DFT results

triclinic Ag3Au3Sn4Sb4 [#2] / DFT-PBEsol / cell volume per atom: 23.8 A^3/atom
1T-TiS2 [P-3m1], Y substituting for Ti, 1 in 9 / r2SCAN+D3(BJ) / cell parameter a: 3.473 angstrom / lattice constant c: 5.635 angstrom / ⟨dNN⟩ (dopant site, 6-fold coordination): 2.634 angstrom / change in average atomic volume: 3.007 %
monoclinic Ti2TaMo6(010) [#12], 19.8 Å thick / DFT-HSE06 / calculated Eg: 0.00 eV
orthorhombic GaAlAsSb(010) [#26], 7.2 Å thick / DFT-HSE06 / calculated Eg: 1.07 eV
orthorhombic Ca3SiO [#74], substitutional chromium on the calcium site (11-fold site), site fraction 1/18 / DFT-r2SCAN / substitutional energy: 2.41 eV
monoclinic Cd2Sn2AsSb3 [#5], neutral arsenic-on-tin antisite defect, 32-atom supercell, referenced to the pure elements / DFT-r2SCAN / energy of formation: 0.98 eV
2H-Ge / GFN1-xTB (tight binding) / cell volume per atom: 24.3 A^3/atom; vs measured: Ge (Fd-3m): volume = 22.64 Å³/atom (298 K, diffraction)
tetragonal PbClI(100) [#129], 7.1 Å thick / DFT (LDA) / CBM depth below vacuum: 4.30 eV
trigonal K2SiH6(11-20) [#164], 5.3 Å thick / DFT-r2SCAN / surface formation energy: 0.43 J/m²
tetragonal V3B2 [#127], substitutional indium on the vanadium site (6-fold site), site fraction 1/18 / rVV10 / electronic density of states near the Fermi level (within about 0.4 eV): 0.460 states/eV per atom
Ru2Ni6SiGe3 [Pm] / DFT-r2SCAN / ΔEf: -0.33 eV atom⁻¹
monoclinic HgSb2SeSCl2 [#8] / DFT-r2SCAN / calculated Eg: 1.23 eV
tetragonal La2YNi(110) [#99], 7.4 Å thick / SOGGA / electronic density of states near the Fermi level (within about 0.2 eV): 1.363 states/eV per atom
cubic VIrAl2 [#225] / r2SCAN-L / electronic density of states near the Fermi level (within about 0.2 eV): 0.471 states/eV per atom / ⟨vF⟩: 4.686 10⁵ m/s / spin polarization near the Fermi level: 53.10 % / highest spin magnetic moment among all atomic sites: 2.242 μ_B
Na5NpO6 [C2/m], neutral Np-on-Na antisite (site 2 of 3), 36-atom cell, from the pure elements / MACE-MPA-0+D3(BJ) (machine-learned potential) / energy of formation: -3.65 eV
NbCoSi [P4/nmm] / vdW-DF-cx (remark: doubtful: it includes the strain energy of another functional's geometry) / ΔEf: -0.73 eV atom⁻¹
hexagonal RbNiBr3(10-10) [#194], 6.3 Å thick / WC (remark: not the ground state; doubtful: it includes the strain energy of another functional's geometry) / surface formation energy: 0.13 J/m²
triclinic In5SnSb3Te [#1], substitutional germanium on the indium site (site 5 of 5), site fraction 1/15 / DFT-r2SCAN / calculated E_LUMO − E_HOMO: 0.000 eV
orthorhombic CaIrGaSn(110) [#36], 11.8 Å thick / HSEsol+SOC (remark: doubtful: it includes the strain energy of another functional's geometry) / surface formation energy: 1.35 J/m²
trigonal CsRbCd2Sb2 [#164] / GW (G0W0@r2SCAN) / calculated largest Eg near the Fermi energy: 0.702 eV / calculated E_LUMO − E_HOMO: 0.702 eV
monoclinic Sc8FeCu2(110) [#12], 13.4 Å thick / DFT-HSE06 / work function: 3.17 eV
monoclinic Cd2ZnTe3(010) [#9], 13.5 Å thick / DFT-HSE06 / VBM depth below vacuum: 5.76 eV
tetragonal VNi2Al(110) [#123], 5.6 Å thick / DFT-PBEsol / average nearest-neighbor distance: 2.415 angstrom / distance between the top and bottom atomic planes of the slab: 4.220 angstrom / shortest nearest-neighbor distance: 2.365 angstrom
rhombohedral Mg2Pt3Si [#166] / PET-OMAD-S (machine-learned potential) / cell volume per atom: 15.9 A^3/atom
rhombohedral BiScTe3 [#160] / LDA+SOC (remark: doubtful: it includes the strain energy of another functional's geometry) / ΔEf: -0.32 eV atom⁻¹
tetragonal CsCl2 [#139], substitutional strontium on the cesium site, site fraction 1/10 / r2SCAN+D4 / net spin magnetic moment per cell: 1 μ_B / highest spin magnetic moment among all atomic sites: 0.444 μ_B
rhombohedral CoPdNi2 [#160] / EAM (force field) / VRH shear modulus G: 53.22 GPa / Hill-averaged Young's modulus: 142.8 GPa / elastic tensor component C11: 244.2 GPa / elastic tensor component C12: 131.5 GPa / elastic tensor component C13: 93.68 GPa / elastic tensor component C33: 234.8 GPa
Ti3Nb3Al10 [Cmmm], neutral Ti-on-Al antisite (next to 8 Al and 4 Nb), 32-atom cell / DFT (LDA) / electronic density of states near the Fermi level (within about 0.4 eV): 0.612 states/eV per atom
rhombohedral Ag3Cu3Al [#160] / AM05 / electronic density of states near the Fermi level (within about 0.4 eV): 0.285 states/eV per atom
orthorhombic Pd3CuGa2 [#72] / DFT-PBEsol / softest optical mode frequency at q = 0 (negative if unstable): 36.91 cm⁻¹
monoclinic BaMnAs2O8(100) [#12], 8.1 Å thick / DFT-r2SCAN (remark: not the ground state) / CBM depth below vacuum: 6.00 eV
NdZnAsO [P4/nmm], (101) surface, 3.6 Å film / PBEsol+SOC / CBM depth below vacuum: 3.75 eV